First-principles data

PBEsol predicts that Al2CaS4 (I422, No. 97) (-1.6% uniaxial deformation along [100]) has a lattice parameter c of 5.866 Å, a volumetric mass density of 2.507 g/cc, an average nearest-neighbour interatomic distance of 2.363 Å, a minimum first-shell distance around Ca of 2.973 Å, a maximum first-shell bond length around calcium of 3.041 Å and a mean lateral strain ε_lat of 0.465 %.
vdW-DF-C09 predicts that KLiCrO4 (I-4) (remark: doubtful) has a hole effective mass (harmonic mean over directions) of 5.657 m₀.
rev-vdW-DF2 predicts that Bi2Ge2S5 (P-3m1, No. 164) (ordered P-3m1 structure with 29% unlike-atom pairs) has a volume per atom of 23 Å3/atom.
rMS-RPBEl gives La2Nb2O9Pb (I4/mmm, No. 139) (lattice fixed to that of BaLa2Nb2O9) a hole effective mass (harmonic mean over directions) of 1.019 m₀.
MACE-MPA-0+D3(BJ) (machine-learned potential) predicts that GeInNaS4 (I-4, No. 82) has a VRH shear modulus G of 7.09 GPa, an aggregate Young's modulus Y (VRH) of 19.35 GPa, a second-order elastic constant C11 of 42.31 GPa, a second-order elastic constant C12 of 17.00 GPa, a second-order elastic constant C13 of 19.33 GPa and a second-order elastic constant C33 of 24.81 GPa.
HSE06 gives Lu2N2P (I4/mmm, No. 139) a theoretical VBM–CBM gap of 0.0 eV.
HSE12s predicts that α-Fe2O3 (R-3c) (at 5 GPa) (remark: doubtful: the result may owe much to the strain of another method's geometry) has a net spin moment of 0.4 μB/atom. In experiments on Fe2O3 (α (hematite), R-3c) at ambient pressure, the saturation moment per atom is 0.002 μB (in a saturating field, along perpendicular to [111], weak ferromagnetic moment of canted antiferromagnet).
r²SCAN+D3(BJ) predicts that S (R-3m, No. 166) has a volumetric mass density of 2.471 g/cc, an average nearest-neighbour interatomic distance of 1.879 Å, a lattice parameter c of 14.77 Å and an average first-shell bond length around the S site of 1.879 Å. In the lab, S (rhombic α, Fddd) shows a density of 2.07 g/cm³ (293 K).
HSE06 predicts that AgAlNiTa (F-43m, No. 216) (remark: without LO-TO splitting) has an ω_max(Γ) of 305 cm^-1.
r2SCAN predicts that Pd5Sn (Pmmn, No. 59) has a bulk modulus of 174 GPa.
MACE-MPA-0 (machine-learned potential) gives Pd2Rh5Zn (I4/mmm, No. 139) a second-order elastic constant C44 of 116.1 GPa, a Poisson's ratio from the Hill-averaged bulk and shear moduli of 0.313, a polycrystalline longitudinal sound velocity of 5.240 km/s, a polycrystalline transverse sound velocity of 2.735 km/s and a Debye temperature (elastic) of 374.1 K.
LDA predicts that Cd3Ga3Ge2Pt (P-62m, No. 189) (remark: doubtful: it includes the strain energy of another functional's geometry) has a ΔEf of -0.1 eV atom⁻¹.
CHGNet 0.3.0+D3(BJ) (machine-learned potential) gives B8 BaO ((11-20) biaxial strain, ε∥ = -2.4%, ε⊥ = 0) a strain energy per atom of 12.79 meV/atom and an average in-plane stress (σxx + σyy)/2 (tensile > 0) of -4.229 GPa.
r²SCAN+SOC gives a free-standing 2D crystal of MoReSe4 (uniaxial Δa/a0 = +0.5%, with a the shortest lattice vector) a theoretical VBM–CBM gap of 0.0 eV.
r2SCAN gives Ba2In7Sn (P-4m2) (at 2 GPa) a unit-cell parameter a of 5.003 Å, a lattice parameter c of 11.72 Å, a volumetric mass density of 6.777 g/cc, an average nearest-neighbour interatomic distance of 3.048 Å, a minimum first-shell distance around Ba of 3.801 Å and a maximum first-shell bond length around barium of 3.858 Å.
r2SCAN gives Y2Nb3VGe4 (C222) a volumetric mass density of 6.986 g/cc, an average nearest-neighbour interatomic distance of 2.662 Å, a unit-cell parameter a of 5.647 Å, a lattice parameter b of 11.90 Å, a lattice parameter c of 5.646 Å and a mean distance between the vanadium site and the 8 closest atoms of 2.713 Å.
PBEsol predicts that CoFe6NiPt2 (P4mm, No. 99) has an average DOS within approximately ±0.2 eV of the Fermi level of 0.844 states/eV per atom, an electron spin polarization in an energy window around EF of -46.33 % and a highest spin moment of any atom of 2.900 Bohr magnetons.
PBEsol+SOC gives Ti2FeGa (F-43m) (on the lattice of Mn2FeGa) an average DOS within approximately ±0.2 eV of the Fermi level of 1.313 states/eV per atom and a highest spin moment of any atom of 0.001 Bohr magnetons.
r²SCAN+rVV10 predicts that GeC (P3m1) (-3% biaxial strain in the (0001) plane, other dimensions held) has an average DOS within approximately ±0.2 eV of the Fermi level of 0.172 states/eV per atom, a strain energy per atom of 25.26 meV/atom and an average in-plane stress (σxx + σyy)/2 (tensile > 0) of -11.01 GPa.
r2SCAN gives InAl2PSb2 (Cm) a ΔEf of -0.3 eV atom⁻¹.
r2SCAN gives Ag4S6SiSn (Cm, No. 8) (shear strain of +4.5% between the [100] and [010] directions) a strain energy per atom of 2.023 meV/atom and a shear component of the stress tensor of 0.638 GPa.
AM05 gives MnPd2Sn (Fm-3m, No. 225) an average DOS within approximately ±0.2 eV of the Fermi level of 0.454 states/eV per atom, an average vF of 6.653 10⁵ m/s, an electron spin polarization in an energy window around EF of -16.44 % and a highest spin moment of any atom of 4.064 Bohr magnetons. In experiments on it, the ordered moment is 4.23 μB (for Mn, magnetic and neutron diffraction study).
r2SCAN predicts that Ti4W5 (P-3m1) has a unit-cell parameter a of 4.541 Å, a lattice parameter c of 8.068 Å, a volumetric mass density of 12.80 g/cc, an average nearest-neighbour interatomic distance of 2.609 Å, a minimum first-shell distance around Ti of 2.598 Å and a maximum first-shell bond length around titanium of 3.175 Å.
PBEsol predicts that Cu4Fe3Ni (P-4m2, No. 115) has a net spin moment of 1.0 μB/atom.